Computed values

Crystal; Space group; System; experiment; Method; Remark; Result
AgFr4Br3; Cmmm; -; -; GGA-PBEsol; -; E_f -1.27 eV per atom
SrNa2GeCl6; R3; -; -; MACE-MPA-0 (machine-learned potential); -; bulk modulus B_0 22 GPa
In2CuAg3; Pm; -; -; r²SCAN; without LO-TO splitting; highest-frequency Γ mode without LO–TO splitting 173 1/cm
InBP2; R3m; -; -; PET-OMAD-S (machine-learned potential); -; volume per atom 17.7 Å3/atom
ZnMgK2F6; Fm-3m; -; -; LDA; -; bulk modulus B_0 91 GPa
Al2Fe; Fmmm; -; -; optB86b-vdW+SOC; -; "DOS near E_F (about ±0.4 eV) 0.580 states/eV per atom; maximum atom-resolved spin moment 0.909 μ_B; maximum absolute m_orb over all atomic sites 0.021 μ_B"
LaCu2Zn2; I4/mmm; +1% biaxial strain in the (110) plane; -; r²SCAN; -; volume per atom 18.1 Å3/atom
Ti3NbC4; Pmmm; -; -; r²SCAN; -; DOS near E_F (about ±0.2 eV) 0.228 states/eV per atom
AlTaZrC; P-6m2; -; -; r²SCAN; -; volume per atom 15.6 Å3/atom
Sc2TeSe3; P1; under biaxial strain of -4.5% in the (010) plane, other dimensions fixed; -; PET-OMat-S (machine-learned potential); -; lowest optical-branch frequency at the BZ center (negative for an imaginary mode) 34.94 1/cm
Na3LiCu4S4; C2/m; -; -; GGA-PBEsol; -; bulk modulus B_0 53 GPa
CdLuAsS; R3m; on the lattice of CdInAsS; -; HSE; without LO-TO splitting; highest-frequency Γ mode without LO–TO splitting 305 1/cm
LaIrGa3; I4mm; -; -; r²SCAN; -; "density ρ 9.023 g/cm3; mean nearest-neighbor separation 2.619 angstrom; a 4.337 angstrom; lattice parameter c 10.57 angstrom; mean distance between the iridium site and the 5 closest atoms 2.485 angstrom"
zinc-blende magnesium selenide; -; at 1 GPa; MgSe (phase not stated) at ambient pressure: density = 4.268 g/cm³; r²SCAN; -; "a 5.901 angstrom; density ρ 3.338 g/cm3; mean nearest-neighbor separation 2.555 angstrom; minimum first-shell distance around Mg 2.555 angstrom; d_max from Mg to its first coordination shell 2.555 angstrom; volumetric change -1.889 %"
CuPd2Sc; I4/mmm; -; -; GGA-PBEsol; -; "DOS near E_F (about ±0.2 eV) 0.318 states/eV per atom; average v_F 6.363 10⁵ m/s; modulus of rigidity (Hill average) 58.38 GPa; VRH-averaged elastic modulus E 155.4 GPa; elastic constant C11 207.1 GPa; elastic constant C12 119.7 GPa"
Rh2LaAsP; I4mm; -; -; HSE; -; theoretical energy band gap 0.00 eV
In2GaAlSb4; Cm; -; -; GGA-PBEsol; -; bulk modulus B_0 46 GPa
AlB2-type Ga2Ba; -; -; -; GGA-PBEsol; -; "DOS near E_F (about ±0.4 eV) 0.630 states/eV per atom; intraband plasma frequency ω_p (isotropic average) 2.818 eV; Drude plasma frequency for light polarized in the basal plane 3.152 eV; ħω_p,c 1.988 eV; (ρλ)_avg over directions 24.62 10⁻¹⁶ Ω m²; ρλ perpendicular to the c-axis 21.22 10⁻¹⁶ Ω m²"
Mg2TiO4; C2/m; -; Mg2TiO4 (Fd-3m): formation enthalpy = -2163.3 kJ/mol, or -3.203 eV/atom (298 K); TM; -; E_f -2.86 eV per atom
IrBaLiH6; F-43m; -; -; GGA-PBEsol; -; electron effective mass 0.60 m0
scandium(III) oxide; P-421c; -; Sc2O3 (Ia-3): static permittivity = 14; GGA-PBEsol; -; static dielectric constant ε_0 11.8
Pb2Sn2S3Se; Pmmm; -; -; r²SCAN; doubtful: the cell and its end members may not have kept one structure; formation energy referenced to the Pmmm phases of Pb4S3Se and Sn4S3Se 11.42 meV per atom
4Hb-tantalum(IV) sulfide; -; -0.75% (11-20) biaxial strain; -; MS-B86bl; -; DOS near E_F (about ±0.4 eV) 0.506 states/eV per atom
In4Al2AsSb5; P3m1; -2% biaxial strain in the (0001) plane; -; TM; -; theoretical energy band gap 0.00 eV